Simulation summary

Ag3GaAl4 (R-3m) was studied in r²SCAN, where its heat of formation equals 0.0 eV/atom.
In the lab, PrCuO2 (R-3m) shows a volume of 17.34 Å³/atom (diffraction). Within r2SCANh, delafossite PrCuO$_2$ is found to have an atomic volume of 18 A^3/atom.